Computed values

Within DFT-r2SCAN, NiFe (Pm3̄m, cubic) is found to have a DOS within ~0.2 eV of EF of 1.317 states/eV per atom, an average band velocity magnitude at EF of 3.134 10⁵ m/s, a spin polarization near EF of -78.92 % and a maximum local spin moment of 3.098 Bohr magnetons. In the lab, NiFe (alloy, Fm-3m) shows an ordered moment of 2.6 μB (for Fe, neutron diffuse scattering).